First-principles data

Compound  Symmetry  Case  expt.  Method  Remark  Result
Li2ZnBr3Cl  Cm  -  -  DFT-r2SCAN  -  electron effective mass 0.39 m0
Na2LiPb  F-43m  -  -  DFT (LDA)  -  B0 23 GPa
MgSiAs2  Pna21  -  -  rMS-RPBEl  -  formation enthalpy -0.33 eV atom⁻¹
TlMgGaCl6  P312  -  -  DFT (LDA)  -  calculated E_gap 2.80 eV
Hf2PtSe3Te3  Cm  -  -  r²SCAN+D3(BJ)  -  smallest first-neighbour distance of tellurium 2.695 Å; longest Te bond length in the first coordination shell 2.949 Å
CaPtPb2O6  Cmmm  +4.5% uniaxial strain along [100], other dimensions held  -  MACE-MPA-0 (machine-learned potential)  -  total energy per atom referenced to zero strain 15.87 meV/atom; applied uniaxial stress (σ > 0 for tension) 7.383 GPa
Be5Ti  P6/mmm  -  -  PBEsol+DMFT  -  max. long-lived d moment (PM state) 0.213 Bohr magnetons; maximum short-time (τ = 0) d-shell moment 1.745 Bohr magnetons; QP mass enhancement 1.199
Mo4Al3  P6/mmm  -  -  DFT-PBEsol  -  elastic stiffness c33 452.7 GPa; elastic stiffness c44 83.22 GPa; VRH Poisson's ratio 0.283; polycrystalline longitudinal sound velocity 6.771 km/s; transverse sound velocity vt of the polycrystalline aggregate 3.723 km/s; Debye temperature from elastic constants 504.7 K
GaAl2Sb3  P3m1  at 6 GPa  -  evGW0@r²SCAN  -  calculated E_gap 1.49 eV
BaCa2Bi2  P-3m1  -  -  PET-OMAD-S (machine-learned potential)  -  GH 14.90 GPa; Young's modulus E in the Hill approximation 37.81 GPa; elastic stiffness c11 47.00 GPa; elastic stiffness c12 19.31 GPa; elastic stiffness c13 20.72 GPa; elastic stiffness c33 32.81 GPa
SrMg4  I4/m  -  -  SevenNet-l3i5 (machine-learned potential)  -  GH 10.40 GPa; Young's modulus E in the Hill approximation 27.46 GPa; elastic stiffness c11 44.71 GPa; elastic stiffness c12 18.40 GPa; elastic stiffness c13 16.81 GPa; elastic stiffness c33 37.01 GPa
PdPtNi2Te8  C2/m  -  -  rVV10  -  formation enthalpy -0.24 eV atom⁻¹
α-mercury sulfide  -  -4.5% biaxial strain in the (10-10) plane  unstrained HgS (P3221): band gap = 2.0 eV  r²SCAN+D4  -  calculated direct band gap 1.601 eV
Mg3AlGaSe6  R3m  +1.5% uniaxial strain along [1-100]  -  HSE06+D3(BJ)  -  calculated direct band gap 0.598 eV
K5H4F  Immm  -  -  PET-MAD-S 1.6+D3(BJ) (machine-learned potential)  -  cell volume per atom 20.8 Å³ per atom
Cr2AlB2 MAB phase  -  -  a = 2.939, b = 11.06, c = 2.971 Å (powder X-ray diffraction, on the paper's own axes)  DFT-PBEsol  -  lattice constant a 2.902 Å; unit-cell parameter b 10.97 Å; lattice parameter c 2.902 Å; D_calc 5.484 g/cc; mean nearest-neighbour distance 2.009 Å; average bond length from Cr to its 6 closest atoms 2.152 Å
ScTaN2  P63/mmc  -  -  TM  -  density of electronic states g(E) within roughly 0.2 eV on either side of the Fermi level 0.023 states/eV per atom
HfTiWPd  P4mm  -  -  SevenNet-0 (machine-learned potential)  -  elastic stiffness c44 21.84 GPa; VRH Poisson's ratio 0.447; polycrystalline longitudinal sound velocity 3.940 km/s; transverse sound velocity vt of the polycrystalline aggregate 1.224 km/s; Debye temperature from elastic constants 160.4 K
NaAlSe2  C2/c  +1.6% biaxial strain in the (001) plane  -  DFT-r2SCAN  -  lowest zone-centre optic mode frequency (negative when imaginary) 59.18 1/cm
TiCrC2  R3m  -  -  SevenNet-0 (machine-learned potential)  without LO-TO splitting  top zone-centre optical mode 823 1/cm
Ti2RuAgAl2  P-6m2  -  -  PET-OMAD-S (machine-learned potential)  -  cell volume per atom 15.2 Å³ per atom
Ba2Au  Fm-3m  -  -  DFT-PBEsol  -  formation enthalpy -0.45 eV atom⁻¹
Rb4Br2IClF4  Amm2  -  -  DFT-PBEsol  -  cell volume per atom 26.7 Å³ per atom
germanium carbide  P-6m2  -3% biaxial strain in the (0001) plane, other dimensions held  -  HSEsol  -  calculated E_gap 1.00 eV